When FeAcO3 [Imma, #74] is calculated with r2SCAN+U, the volume is 12.7 Å³ per atom.
As measured, Zr2Ni21B6 (Fm-3m) has a volume of 10.35 Å³/atom (diffraction). We ran r2SCAN meta-GGA on Zr2Ni21B6 [Fm-3m] and found that its volume is 10.0 Å³ per atom.
We ran r2SCAN meta-GGA on InPd2Sr6 [Immm, #71] and found that its volume is 35.6 Å³ per atom.
When TaTe2Cl2 [C2/m, #12] is calculated with r2SCAN+rVV10, the volume is 27.7 Å³ per atom.
We ran r2SCAN meta-GGA on PtNi4Y [Cmmm, #65] and found that its volume is 14.2 Å³ per atom.
When PaCs3Cl7 [Cm, #8] is calculated with r2SCAN+rVV10, the volume is 37.2 Å³ per atom.
When Ag3CaSr2 [P-3m1, #164] is calculated with r2SCAN meta-GGA, the volume is 28.2 Å³ per atom.
When ZnIr3Ru2 [P4/mmm, #123] is calculated with r2SCAN meta-GGA, the volume is 13.9 Å³ per atom.